BiCuOSe (P4/nmm): theory against experiment

Density
- calculated, DFT-PBEsol: 9.034 g/cm³
- calculated, DFT-HSE06: 8.83 g/cm³
- calculated, DFT (LDA): 9.328 g/cm³
- calculated, r2SCAN+rVV10: 8.95 g/cm³
- calculated, DFT-r2SCAN: 8.81 g/cm³
- calculated, DFT-PBE: 8.576 g/cm³
- expt.: 8.9 g/cm³ (298 K, theoretical density from unit cell)

Lattice constant a
- calculated, PBE0: 3.916 Å
- calculated, BEEF-vdW: 3.985 Å
- calculated, DFT (LDA): 3.858 Å
- calculated, revTPSS: 3.915 Å
- calculated, DFT-r2SCAN: 3.921 Å
- calculated, vdW-DF3-opt2: 3.929 Å
- calculated, r2SCANh: 3.909 Å
- calculated, optB86b-vdW: 3.929 Å
- calculated, r2SCAN+rVV10: 3.902 Å
- calculated, LAK: 3.981 Å
- calculated, DFT-PBE: 3.955 Å
- calculated, r2SCAN0: 3.9 Å
- calculated, DFT-PBEsol: 3.897 Å
- calculated, DFT-HSE06: 3.916 Å
- expt.: 3.929 Å (powder XRD)
- expt.: 3.928 Å (tetragonal layered, LaFeAsO-type, 298 K, powder XRD)

Longitudinal speed of sound
- calculated, LAK: 3.53 km/s
- calculated, BLYP: 3.09 km/s
- calculated, vdW-DF3-opt2: 3.79 km/s
- calculated, BEEF-vdW: 3.54 km/s
- calculated, r2SCAN+rVV10: 3.96 km/s
- calculated, r2SCAN+D4: 3.93 km/s
- calculated, PBE+D3: 3.88 km/s
- calculated, rVV10: 3.64 km/s
- calculated, DFT-PBE: 3.65 km/s
- calculated, optB88-vdW: 3.74 km/s
- calculated, MS2: 3.87 km/s
- calculated, DFT (LDA): 3.96 km/s
- calculated, DFT-r2SCAN: 3.85 km/s
- calculated, DFT-PBEsol: 3.88 km/s
- expt.: 3290 m/s, or 3.29 km/s (298 K)

Mean speed of sound
- calculated, DFT-r2SCAN: 2.18 km/s
- expt.: 2.107 km/s (polycrystal, 295 K, Debye average of ultrasonic speeds)

Poisson's ratio
- calculated, optB88-vdW: 0.329
- calculated, DFT-PBEsol: 0.32
- calculated, r2SCAN+D4: 0.324
- calculated, DFT-r2SCAN: 0.33
- calculated, MS2: 0.323
- calculated, DFT-PBE: 0.327
- calculated, DFT (LDA): 0.324
- calculated, rVV10: 0.339
- calculated, PBE0: 0.313
- calculated, vdW-DF2: 0.381
- calculated, vdW-DF3-opt2: 0.323
- calculated, vdW-DF-cx: 0.321
- calculated, DFT-HSE06: 0.313
- calculated, revTPSS: 0.318
- expt.: 0.25

Transverse speed of sound
- calculated, DFT-PBEsol: 2 km/s
- calculated, DFT (LDA): 2.02 km/s
- calculated, DFT-PBE: 1.85 km/s
- calculated, RPBE: 1.7 km/s
- calculated, vdW-DF3-opt2: 1.94 km/s
- calculated, BLYP: 1.24 km/s
- calculated, SCAN: 1.92 km/s
- calculated, AM05: 1.96 km/s
- calculated, vdW-DF-cx: 1.98 km/s
- calculated, vdW-DF2: 1.41 km/s
- calculated, DFT-r2SCAN: 1.94 km/s
- calculated, BEEF-vdW: 1.78 km/s
- calculated, rVV10: 1.79 km/s
- calculated, optB86b-vdW: 1.95 km/s
- expt.: 1900 m/s, or 1.9 km/s

Debye temperature
- calculated, PBE+D3: 259 K
- calculated, LAK: 209 K
- calculated, RPBE: 212 K
- calculated, DFT (LDA): 264 K
- calculated, PBE0: 265 K
- calculated, rVV10: 225 K
- calculated, r2SCANh: 259 K
- calculated, DFT-HSE06: 264 K
- calculated, HSEsol: 280 K
- calculated, DFT-PBEsol: 258 K
- calculated, DFT-PBE: 235 K
- calculated, DFT-r2SCAN: 248 K
- calculated, BLYP: 131 K
- calculated, HSE06+D3: 294 K
- expt.: 243 K (298 K, from elastic constants)

Lattice thermal conductivity at 300 K
- calculated, DFT-PBEsol: 1.662 W/(m K)
- calculated, PET-OMAD-S (machine-learned potential): 1.502 W/(m K)
- expt.: 0.9 W/(m K) (thermal conductivity, 298 K, lattice part)

Lattice constant c
- calculated, HSE06+D3: 8.772 Å
- calculated, RPBE: 9.242 Å
- calculated, DFT-PBE: 9.101 Å
- calculated, SCAN: 9.036 Å
- calculated, BLYP: 9.449 Å
- calculated, PBE0: 9.006 Å
- calculated, DFT-HSE06: 9.014 Å
- calculated, DFT-r2SCAN: 9.028 Å
- calculated, DFT (LDA): 8.816 Å
- calculated, r2SCAN0: 8.982 Å
- calculated, DFT-PBEsol: 8.888 Å
- calculated, rev-vdW-DF2: 9.018 Å
- calculated, r2SCAN+rVV10: 8.955 Å
- calculated, revPBE+D3: 8.784 Å
- expt.: 8.925 Å (tetragonal layered, XRD refinement)
- expt.: 8.932 Å (293 K, neutron powder diffraction)
- expt.: 8.929 Å (ZrCuSiAs type)

Band gap
- calculated, LAK, on the r2SCAN structure: 0.74 eV
- calculated, PBEsol-1/2, on the r2SCAN structure: 1.40 eV
- calculated, optB86b-vdW: 0.31 eV
- calculated, LAK: 0.47 eV
- calculated, vdW-DF3-opt2: 0.28 eV
- calculated, mBJ: 0.78 eV
- calculated, PBE0: 1.75 eV
- calculated, AM05: 0.22 eV
- calculated, DFT-HSE06: 1.15 eV
- calculated, WC: 0.19 eV
- calculated, r2SCANh: 1.12 eV
- calculated, DFT-PBE: 0.28 eV
- calculated, DFT-r2SCAN: 0.56 eV
- calculated, DFT-PBEsol: 0.28 eV
- expt.: 0.8 eV (ZrCuSiAs type)
- expt.: 0.84 eV (tetragonal ZrSiCuAs-type, powder, UV-Vis-NIR diffuse reflectance)
- expt.: 0.82 eV (ZrSiCuAs type)